DFT results

When Be2C (Fm-3m) is measured, the volume is 6.77 Å³/atom (diffraction). PBEsol predicts that antifluorite Be2C has a V/N of 6.7 Å³/atom.